Ca5Ga6O14 (space group Cmc2_1), Co interstitial (Co(i))
functional: r2SCAN, against HSE06's band edges
defect's deepest level, from the nearer band edge: 2.06 eV

Pd5SnSe2 (space group I4/mmm)
functional: r2SCAN meta-GGA
density: 8.97 g/cm³
energy above competing phases: 29 meV/atom
cohesive energy: 4.02 eV/atom
states at Fermi level: 0.40 per eV per atom

SrCu2Ga3 (space group Cmcm)
functional: r2SCAN+rVV10
magnetic moment: 0.00 μB per atom

Sr4Cu2O7 (space group C2/m)
functional: r2SCAN+U
bulk modulus: 108 GPa

LiCN (lithium cyanide) (space group Pnma)
functional: r2SCAN+rVV10
volume: 15.5 Å³ per atom
measured: volume = 17.69 Å³/atom (diffraction)

Au2TlBi4 (space group P4_2/mnm)
functional: r2SCAN+rVV10
calculated band gap: 0.00 eV

Ca5In3 (space group I4/mcm)
functional: a learned potential, on slabs that it relaxed and DFT didn't
mean surface energy of the equilibrium shape, from slabs that a learned potential relaxed and DFT didn't: 0.70 J/m²
share of the equilibrium shape on its main form of face, from slabs that a learned potential relaxed and DFT didn't: 39 %
flatness of the equilibrium shape, from slabs that a learned potential relaxed and DFT didn't: 1.188
elongation of the equilibrium shape, from slabs that a learned potential relaxed and DFT didn't: 1
sphericity of the equilibrium shape, from slabs that a learned potential relaxed and DFT didn't: 0.96

NdCuS2 (space group P2_1/c)
functional: HSE06 hybrid DFT
volume: 20.0 Å³ per atom
measured: volume = 19.83 Å³/atom (diffraction)

YZr2N3 (space group P-3m1)
functional: r2SCAN+rVV10
magnetic moment: 0.00 μB per atom

Ag2MgGeTe4 (space group I-42m)
functional: HSE06 hybrid DFT
calculated band gap: 0.82 eV

Sr3GdRhO6 (space group R-3c)
functional: r2SCAN meta-GGA
remark: the magnetic order is undecided
magnetic moment: 0.64 μB per atom

MgB7 (magnesium heptaboride) (space group Imma), Cr-for-B substitution (Cr(B))
functional: the study of a defect (r2SCAN, against HSE06's band edges)
defect's formation energy in mid-gap, under the growth that favours it: 3.87 eV

ScAl2B6(0001) surface (space group P6/mmm)
functional: the study of adsorption in BEEF-vdW (on RPBE's structures)
spread of the adsorption energy of O over BEEF-vdW's ensemble: 0.28 eV

Hg3Cd8SnS12 (space group P1)
functional: HSEsol
magnetic moment: 0.00 μB per atom

MgZrO3 (space group R3c)
functional: r2SCAN+rVV10
shear modulus: 89 GPa
Young's modulus: 227 GPa

2H delafossite copper aluminum oxide
functional: DFT (PBEsol)
volume: 9.9 Å³ per atom
measured: volume = 9.99 Å³/atom (diffraction)